First-principles data

Compound, Space group, Case, Functional, Remark, Result, lab value
Co2PdNiGe4, Pm, -1% uniaxial strain along [010], PET-OMat-S (machine-learned potential), -, "E(ε) − E(0) 0.220 meV atom⁻¹; uniaxial stress (+ tensile, − compressive) -0.500 GPa", -
FeSi-type RuSi, P2₁3, -, hybrid DFT (HSE06), "doubtful: the step to a band edge, which was taken from another method's bands, may not hold here", theoretical minimum direct energy gap 0.877 eV, band gap = 0.31 eV (activated resistivity)
BaPbZrNbO6, P4mm, at 5 GPa, DFT (r2SCAN), -, atomic volume 14 Å3/atom, -
IrRhNiAl₃, P4mm, -, PET-OMat-S (machine-learned potential), -, compression modulus 190 GPa, -
Al₄HfZrC₅, R3m, -, AM05, -, N(E) within ~0.4 eV of EF 0.165 states/eV per atom, -
ordered Hg₀.₇₅Cd₀.₂₅S₀.₅Te₀.₅, P4/mmm, -, DFT (LDA), -, N(E) within ~0.2 eV of EF 0.421 states/eV per atom, -
Y₂O₂Se, P3̄m1, -, GW (G0W0@PBE), -, theoretical band-gap energy 3.6 eV, -
face-centered cubic Pt, -, -, DFT (r2SCAN), -, density 21.12 g cm⁻³; mean nearest-neighbour (NN) spacing 2.789 Å; unit cell dimension a 3.944 Å; d_min(Pt–any atom) 2.789 Å, "density = 21.45 g/cm³ (pure), a = 3.923 Å (fcc, 298 K, X-ray diffraction)"
cassiterite (SnO₂), -, +0.8% (001) biaxial strain, revTPSS, -, hole eff. mass (directional harmonic avg.) 1.392 m₀; E(ε) − E(0) 1.264 meV atom⁻¹; ⟨σ∥⟩ (tension positive) 2.268 GPa, -
ZrSi2C2Sn, P3m1, -, PET-OMAD-S (machine-learned potential), -, min. optical phonon freq. at Γ (imag. as negative) 33.25 cm⁻¹, -
18H-SiC, P3m1, +1% (112̄0) biaxial strain, Tersoff (force field), -, atomic volume 10 Å3/atom, unstrained SiC (R3m): volume = 10.33 Å³/atom (diffraction)
Cu2CdSn, P-6m2, +1.2% biaxial strain in the (11-20) plane, PET-OMat-S (machine-learned potential), -, E(ε) − E(0) 0.784 meV atom⁻¹; ⟨σ∥⟩ (tension positive) 0.471 GPa, -
MnFeNi₂, Pmmm, -, SevenNet-l3i5 (machine-learned potential), -, formation energy per atom -0.1 eV/atom, -
ZrCrN2, P4/mmm, +1.5% biaxial strain in the (001) plane, DFT-PBEsol, -, N(E) within ~0.2 eV of EF 0.370 states/eV per atom; mean Fermi speed 5.548 10⁵ m/s; DOS spin polarization near EF 23.27 %; maximum site-projected spin moment 2.595 μ_B; E(ε) − E(0) 7.891 meV atom⁻¹; ⟨σ∥⟩ (tension positive) 8.275 GPa, -
NbN, Fm3̄m, -, WC, -, N(E) within ~0.2 eV of EF 0.472 states/eV per atom, -
ordered WGe₀.₅Si₀.₅, P6̄m2, -, PET-MAD-S 1.6 (machine-learned potential), -, compression modulus 218 GPa, -
Hf₄C₃N, R3̄m, -, DFT-PBE, -, atomic volume 12 Å3/atom, -
Na₅NiSN₂, P4/mmm, -, DFT-PBEsol, -, N(E) within ~0.2 eV of EF 0.510 states/eV per atom; DOS spin polarization near EF 98.65 %; maximum site-projected spin moment 0.477 μ_B, -
CsBiNb₂O₇, P4/mmm, -, DFT-PBEsol, -, unit cell dimension a 3.872 Å; unit cell dimension c 11.28 Å; density 6.282 g cm⁻³; mean nearest-neighbour (NN) spacing 2.102 Å, -
HfO₂, P4₂/mnm, constrained to the VO₂ lattice, PBE+U, -, theoretical minimum direct energy gap 4.108 eV, unstrained HfO2 (phase not stated): smallest direct gap = 5.9 eV
TaW₅Mo₂, Pm, +2% (010) biaxial strain, DFT (r2SCAN), -, N(E) within ~0.2 eV of EF 0.394 states/eV per atom, -
BaFe₂S₃, Cmcm, -, DFT-PBE, doubtful, unit cell dimension a 8.754 Å; b-axis lattice constant 10.72 Å; unit cell dimension c 5.178 Å; density 4.719 g cm⁻³; mean nearest-neighbour (NN) spacing 2.351 Å; minimum first-shell distance around Fe 2.169 Å, "a = 8.787, b = 11.225, c = 5.288 Å (orthorhombic ladder structure, 295 K, neutron powder diffraction, on the paper's own axes)"
Ca3Gd2Co17Ge8, Amm2, -, PBE+U, -, formation energy per atom -0.2 eV/atom, -
Ge₂SiN₄, R3m, +1.5% (0001) biaxial strain, PBE0@PBE, -, theoretical minimum direct energy gap 3.708 eV, -
GeBi₂S₂Te₂, -, two-dimensional (2D) nanosheet, RPBE, doubtful, electron affinity 5.0 eV, -
Bi₂P₂Se₃, R3̄m, -, PET-MAD-S 1.6 (machine-learned potential), doubtful: it relaxed to a cell whose proportions differ from the given one's by over 8%, shear modulus (VRH average) 9.28 GPa; Young's modulus E in the Hill approximation 24.84 GPa; C11 58.74 GPa; C12 37.07 GPa; C13 15.78 GPa; C33 21.26 GPa, -
VTa, R3̄m, -, DFT (LDA), -, theoretical band-gap energy 0.0 eV, -
HfSSe, -, "sheet, +2.25% biaxial strain in its plane", DFT (LDA), doubtful, E_vac − E_VBM 6.0 eV, -
α-GaN, -, +1.2% (112̄0) biaxial strain, PET-OMat-S (machine-learned potential), -, atomic volume 12 Å3/atom, unstrained GaN (P63mc): volume = 11.52 Å³/atom (diffraction)
AuGaS₃, Cc, -, PBE+D3(BJ), doubtful: it includes the strain energy of another functional's geometry, formation energy per atom -0.3 eV/atom, -
WGeSi, I4mm, -, DFT-PBE, -, formation energy per atom -0.1 eV/atom, -
ordered Mg₀.₅Hg₀.₅Br₂, P4̄m2, -, PBE+D3, -, formation energy per atom -1.2 eV/atom, -